Simulation summary

compound; space group; case; method; remark; result; experimental value
trigonal ordered Cd0.5Hg0.5Se; P3m1; 4 + 4 superlattice; r²SCAN; doubtful; "lattice thermal conductivity (κ_xx + κ_yy + κ_zz)/3 at 300 K 0.895 W/(m·K); c-axis κ_lat at 300 K 0.733 W/(m·K); lattice thermal conductivity (κ_xx + κ_yy + κ_zz)/3 at 300 K with one isotope per element 0.901 W/(m·K)"; -
tetragonal ZrSc4Cd; P4/mmm; -; DFT-LDA; -; calculated band-gap energy 0.00 eV; -
trigonal AlGaIn2P4; P3m1; at 4 GPa; PBEsol+SOC; -; lowest ω_opt(Γ) (< 0 if imaginary) 41.25 cm^-1; -
layered perovskite TiSr2O4; -; +0.75% shear strain between [001] and [110]; r²SCAN; -; "lowest ω_opt(Γ) (< 0 if imaginary) 118.2 cm^-1; lattice thermal conductivity (κ_xx + κ_yy + κ_zz)/3 at 300 K 6.434 W/(m·K); κ_L perpendicular to c at 300 K 6.946 W/(m·K); c-axis κ_lat at 300 K 5.410 W/(m·K); lattice thermal conductivity (κ_xx + κ_yy + κ_zz)/3 at 300 K with one isotope per element 6.460 W/(m·K)"; TiSr2O4 (I4/mmm): thermal conductivity = 2.9 W/(m K) (film, 200 nm, along c, 295 K, time-domain thermoreflectance)